Simulation summary

## In4PAsSb2 (Cm, #8)
PBEsol results
mean distance from the In site to its 4 nearest neighbours: 2.709 Å

## Cd4AlVO8 (P2/m, #10)
PBE results
hole mass (harmonic mean over directions): 0.716 m_e

## Pb2TiTaO6 (P4/mmm, #123)
LDA results
volume: 12.4 Å³ per atom

## BaPbZr2O6 (Pmm2, #25), +0.8% uniaxial strain parallel to [001]
PBE results
calculated smallest direct gap: 3.652 eV

## PtPdAu2 (P2/m), +1.5% uniaxial strain along [100], other dimensions held
PBEsol results
mean distance to the nearest neighbour: 2.816 Å
shortest distance from Pd to its first shell of neighbours: 2.817 Å
longest distance from Pd to its first shell of neighbours: 2.850 Å

## Bi2SeTe2, isolated sheet
LDA results
remark: without LO-TO splitting
top optical phonon: 165 cm⁻¹

## rutile-type NiF2, +2.4% (001) biaxial strain
PBEsol results
strain normal to the (001) plane: -2.173 %

## ZnCl2 (Pna2_1, #33)
PBE+D3(BJ) results
volume: 24.6 Å³ per atom
lab value: ZnCl2 (P21/c): volume 25.10 Å³/atom (diffraction)

## Co2ZrSi6 (P-3m1), -2% biaxial strain in the (11-20) plane
PBE results
volume: 14.4 Å³ per atom

## HfSiO4 (F-43m, #216)
r²SCAN results
volume: 22.8 Å³ per atom
lab value: HfSiO4 (I41/amd): volume 10.73 Å³/atom (diffraction)

## Fe2OSe (Cmmm, #65), -1% (001) biaxial strain
optB86b-vdW+U results
net moment: 0.00 μB per atom

## Rb3TaO8 (I-42m, #121), +1.2% uniaxial strain parallel to [100]
r²SCAN results
energy relative to the unstrained cell: 0.454 meV/atom
uniaxial stress, positive in tension: 0.828 GPa

## MgCo2SnO6 (Amm2, #38)
r²SCAN results
calculated gap between filled and empty bands at the mesh's k-points, which can be wider than the band gap (0 if under 0.1 eV): 0.87 eV

## C (Fd-3m, #227), -2% (001) biaxial strain
GW (G0W0@PBE) results
calculated smallest direct gap: 7.327 eV
lab value: unstrained C (diamond, Fd-3m): smallest direct gap 7.4 eV (single crystal, 300 K, type IIa, optical)

## ScInN2 (R-3m, #166)
PW91 results
energy of formation: -0.79 eV per atom

## chalcopyrite AgGaSe2 (I-42d, #122)
HSE06@PBE results
calculated smallest direct gap: 1.270 eV
lab value: band gap 1.7 eV (optical absorption edge)

## HfSSe (C2/m, #12), [010], [100] shear strain component = +3.6%
GW (G0W0@PBE) results
calculated smallest direct gap: 1.079 eV

## LaRuSi (P4/nmm, #129), biaxially strained by -4.5% in the (001) plane, cell otherwise fixed
PBEsol results
remark: without LO-TO splitting
top optical phonon: 396 cm⁻¹

## Ti3WCo8 (R3m, #160)
PBE results
density of states within about 0.4 eV of the Fermi level: 1.469 states/eV per atom

## In2AlP2Sb (Imm2, #44), biaxially strained by -3% in the (001) plane, cell otherwise fixed
PBEsol results
mean distance to the nearest neighbour: 2.472 Å
shortest distance from Al to its first shell of neighbours: 2.377 Å
longest distance from Al to its first shell of neighbours: 2.571 Å

## TaRuCuCo (Pmmm, #47), pressure: 7.5 GPa
vdW-DF-cx results
density of states within about 0.2 eV of the Fermi level: 0.937 states/eV per atom
mean Fermi velocity: 2.366 10⁵ m/s
spin polarisation near the Fermi level: -21.83 %
largest spin moment on one atom: 0.213 μB

## Ag14Fe2O9 (P-3)
r²SCAN results
largest spin moment on one atom: 3.900 μB

## Pt2Si (Pnma, #62), at the lattice parameters of Ni2Si
PBEsol results
density of states within about 0.4 eV of the Fermi level: 0.262 states/eV per atom

## HfZrSnS6 (P3m1), -2% biaxial strain in the (0001) plane
PET-OMAD-S+D3(BJ) (machine-learned potential) results
energy relative to the unstrained cell: 8.719 meV/atom
mean in-plane stress, positive in tension: -3.525 GPa

## VOF3 (Pnc2, #30), +0.75% (100) biaxial strain
PBE+D3(BJ) results
calculated smallest direct gap: 2.186 eV

## AgGaSn (I4mm, #107), -1% (001) biaxial strain
LDA results
remark: doubtful
mean Fermi velocity: 10.69 10⁵ m/s

## ZnAlC (F-43m, #216)
r2SCAN+SOC results
lowest optical phonon at the zone centre (negative if imaginary): 178.1 cm⁻¹

## VSnHfSe6 (P3m1)
rev-vdW-DF2 results
volume: 23.7 Å³ per atom

## NbWS2Se2 (P3m1, #156)
r²SCAN results
density of states within about 0.2 eV of the Fermi level: 0.444 states/eV per atom

## LiBiCl4 (C2/m, #12)
PBE results
calculated band gap: 2.84 eV

## Li5AgO2S (P4/mmm, #123)
PBEsol results
remark: without LO-TO splitting
top optical phonon: 607 cm⁻¹

## HfVTiO6 (P3m1, #156), pressure: 15 GPa
LDA results
density of states within about 0.2 eV of the Fermi level: 0.275 states/eV per atom
spin polarisation near the Fermi level: 99.98 %
largest spin moment on one atom: 0.974 μB